{"formula": "Na2CdS2", "sg": "C2/c", "xc": "r²SCAN", "E_form [eV atom⁻¹]": -1.09}
{"formula": "Pa2CoO6", "sg": "Pbcn", "xc": "r2SCAN+U", "K_0 [GPa]": 194}
{"formula": "Eu2HfZrO6", "sg": "Fm-3m", "xc": "GGA-PBE", "cell volume per atom [Å³/atom]": 14.3}
{"formula": "Pt3Ga", "sg": "I4/mmm", "measured": "Pt3Ga (Pm-3m): formation enthalpy -0.428 eV/atom (powder, direct synthesis calorimetry at 1373 K)", "xc": "r²SCAN", "E_form [eV atom⁻¹]": -0.34}
{"formula": "LiMn2F6", "sg": "P321", "xc": "r2SCAN+U", "E_form [eV atom⁻¹]": -2.94}
{"formula": "VAgCl6", "sg": "Fddd", "xc": "r2SCAN+rVV10", "E_form [eV atom⁻¹]": -1.11}
{"formula": "Ga2NaPTe2", "sg": "Amm2", "xc": "HSEsol", "magnetic moment per atom [μB per atom]": 0.00}
{"formula": "VOCl", "sg": "Pmmn", "xc": "r²SCAN", "current spin polarization P (maximized over direction) [%]": 0.0, "largest altermagnetic splitting between spin-up and spin-down bands [eV]": 0.00, "avg. altermagnetic splitting ΔE_avg [eV]": 0.000}